yttrium nitride (Y5N) (space group R-3m)
functional: r2SCAN
density of states within about 0.2 eV of the Fermi level: 1.004 states/eV per atom
shear modulus (Hill average): 27.18 GPa
Young's modulus (Hill average): 69.86 GPa
elastic constant C11: 112.9 GPa
elastic constant C12: 38.19 GPa
elastic constant C13: 17.26 GPa

Bi3Sb (space group Im-3m)
functional: OFR2
density of states within about 0.2 eV of the Fermi level: 0.551 states/eV per atom

intermetallic Co2WAl2 (space group I4/mmm)
functional: r2SCAN
density of states within about 0.2 eV of the Fermi level: 0.581 states/eV per atom
spin polarisation near the Fermi level: -56.86 %
largest spin moment on one atom: 1.578 μB

Pt3TeSe3S2 (space group Cm), -4.5% biaxial strain in the (010) plane
functional: PBEsol
density of states within about 0.2 eV of the Fermi level: 0.260 states/eV per atom
energy relative to the unstrained cell: 34.49 meV/atom
mean in-plane stress, positive in tension: -6.336 GPa

intermetallic Pd4Ag5 (space group Immm)
functional: HSE06
density of states within about 0.2 eV of the Fermi level: 0.230 states/eV per atom

titanium tantalum vanadium carbide (Ti2TaV3C4) (space group P-3m1)
functional: HSE06
density of states within about 0.2 eV of the Fermi level: 0.316 states/eV per atom
spin polarisation near the Fermi level: 17.86 %
largest spin moment on one atom: 1.039 μB

niobium palladium cobalt silicide (NbPd2CoSi4) (space group Pm), on the lattice of ZrPd2CoSi4
functional: OFR2
density of states within about 0.2 eV of the Fermi level: 0.355 states/eV per atom

intermetallic RuCoIr6 (space group P4/mmm)
functional: LAK
density of states within about 0.2 eV of the Fermi level: 1.045 states/eV per atom

gupeiite (Fe3Si), -4.5% uniaxial strain along [111]
functional: HSE06
density of states within about 0.2 eV of the Fermi level: 0.222 states/eV per atom
spin polarisation near the Fermi level: 4.91 %
largest spin moment on one atom: 2.927 μB
lab value: unstrained Fe3Si (Fm-3m): ordered moment 2.4 μB (for Fe)

intermetallic PdNiSn (space group P4/nmm)
functional: HSE06
density of states within about 0.2 eV of the Fermi level: 0.171 states/eV per atom

Y2Mn3CoGe4 (space group P-4m2)
functional: r2SCAN
density of states within about 0.2 eV of the Fermi level: 0.530 states/eV per atom
spin polarisation near the Fermi level: -43.89 %
largest spin moment on one atom: 3.784 μB

aluminum bismuth sulfide (AlBiS) (space group Cmc21), -2% biaxial strain in the (001) plane
functional: HSE06
density of states within about 0.2 eV of the Fermi level: 0.129 states/eV per atom

CGeSi8 (space group R3m), -1.5% uniaxial strain along [11-20]
functional: SCAN
density of states within about 0.2 eV of the Fermi level: 0.044 states/eV per atom

Mg3La3NiPd2 (space group P-62m), +1% biaxial strain in the (10-10) plane
functional: r2SCAN
density of states within about 0.2 eV of the Fermi level: 0.747 states/eV per atom
energy relative to the unstrained cell: 1.046 meV/atom
mean in-plane stress, positive in tension: 0.725 GPa

CN3VZr3 (space group P4/mmm), on the lattice of Zr3HfCN3
functional: HSE06
density of states within about 0.2 eV of the Fermi level: 0.241 states/eV per atom
spin polarisation near the Fermi level: 35.28 %
largest spin moment on one atom: 2.156 μB

Rb2IrBr5 (space group P4/mmm)
functional: LDA
density of states within about 0.2 eV of the Fermi level: 0.591 states/eV per atom

niobium tungsten molybdenum sulfide (NbWMoS6) (space group Cm)
functional: HSE06
density of states within about 0.2 eV of the Fermi level: 0.235 states/eV per atom

ordered V2In0.5Al0.5C (space group P-6m2), at 6 GPa
functional: SOGGA
density of states within about 0.2 eV of the Fermi level: 0.567 states/eV per atom

C2Nb2SiTa2 (space group R3m)
functional: vdW-DF3-opt1
density of states within about 0.2 eV of the Fermi level: 0.614 states/eV per atom

intermetallic AuIn2SnBi (space group P3m1)
functional: AM05
density of states within about 0.2 eV of the Fermi level: 0.502 states/eV per atom

CoFeIP, 2D form, +1% biaxial strain in its plane
functional: PBEsol
density of states within about 0.2 eV of the Fermi level: 0.637 states/eV per atom

ZrPo (space group P63/mmc), +1% uniaxial strain along [1-100]
functional: r2SCAN+SOC
density of states within about 0.2 eV of the Fermi level: 0.333 states/eV per atom

barium magnesium lead oxide (Ba6MgPbO2) (space group Fm-3m), +2% biaxial strain in the (001) plane, other dimensions held
functional: HSE06
density of states within about 0.2 eV of the Fermi level: 0.838 states/eV per atom
energy relative to the unstrained cell: 5.573 meV/atom
mean in-plane stress, positive in tension: 1.233 GPa

AsSb (space group C2/m)
functional: WC
density of states within about 0.2 eV of the Fermi level: 0.080 states/eV per atom